RuBC (#186) by GGA-PBE (remark: doubtful) => lattice constant c 7.906 Å
WSe2, 2D form by rSCAN => lowest zone-centre optic mode frequency (negative when imaginary) 174.1 1/cm
cubic perovskite SrSnO3 by PET-OMAD-S (machine-learned potential) => lowest zone-centre optic mode frequency (negative when imaginary) 53.52 1/cm
Y2CoGa8 (P4/mmm) by SevenNet-0 (machine-learned potential) => ΔH_f -0.5 eV atom⁻¹
B1 AlN, -0.8% biaxial strain in the (111) plane by PBE+D4 => lowest zone-centre optic mode frequency (negative when imaginary) 494.9 1/cm
Pt3Ni2Ge2Si3 (Cmmm), at 16 GPa by LDA => mean atomic volume 13 Å^3/atom
CsRb2NiF6 (R-3) by PBE+U => ΔH_f -2.6 eV atom⁻¹
TiTaO4 (#119), +3% uniaxial strain along [100], other dimensions held by GGA-PBE => average nearest-neighbor distance 2.007 Å, distance from oxygen to the closest atom in its first coordination shell 1.969 Å, maximum distance from O to its first-shell neighbors 2.145 Å
B2 CoAl (#221) by r²SCAN (remark: doubtful: it includes the strain energy of another functional's geometry) => ΔE relative to Cm -259.2 meV/atom
TiMo2N3 (#187) by MACE-MPA-0 (machine-learned potential) => ΔH_f -0.8 eV atom⁻¹
PtZrTiS6, 2D form by r²SCAN => electron affinity 5.3 eV
Ge5Sn (P-62m) by LDA => lowest zone-centre optic mode frequency (negative when imaginary) 47.98 1/cm
HfZrO4 (I41/a) by PW91 => mean atomic volume 11 Å^3/atom
PbSi2 (P3m1) by GGA-PBEsol => DOS near E_F (about ±0.4 eV) 0.248 states/eV per atom
IrCu (#187), on the lattice of CoCu by GGA-PBEsol => average nearest-neighbor distance 2.453 Å, average distance from the Ir site to its 12 nearest neighbors 2.487 Å
Si by GGA-PBE => mean atomic volume 20 Å^3/atom; vs measured: volume = 20.02 Å³/atom (diffraction)
GaNbO4 (#65), +1.5% biaxial strain in the (001) plane by WC => calculated VBM–CBM gap 1.5 eV
MoRu (P-6m2) by GGA-PBEsol => mean atomic volume 14 Å^3/atom
CsNiCl3-type CsCdBr3, +0.5% uniaxial strain along [0001] by PBE0 => calculated E_g^dir 4.660 eV; vs measured: unstrained CsCdBr3 (P63/mmc): optical gap = 4.1 eV (experimental value quoted from earlier work)
NaCl-type CeO by GGA-PBEsol => Poisson's ratio (Voigt–Reuss–Hill average) 0.277, v_L (polycrystal) 5.707 km s⁻¹, S-wave velocity of the polycrystalline material 3.167 km s⁻¹, elastic Debye temperature θ_D 427.5 K
MgCdZn2Te4 (#115) by GGA-PBE => harmonic mean of the directional hole effective masses 0.224 m_0, G_Hill 16.61 GPa, modulus of elasticity (Hill average) 43.56 GPa, stiffness matrix element C11 64.64 GPa, stiffness matrix element C12 18.61 GPa
SnSi3 (P-4m2), +1.5% biaxial strain in the (001) plane by PET-OMat-S (machine-learned potential) => lowest zone-centre optic mode frequency (negative when imaginary) 103.6 1/cm
Pt2Ti2GeSi3 (#6) by PET-OMat-S (machine-learned potential) => mean atomic volume 16 Å^3/atom
ordered Si0.125Ge0.875 (#25) by LDA => mean atomic volume 22 Å^3/atom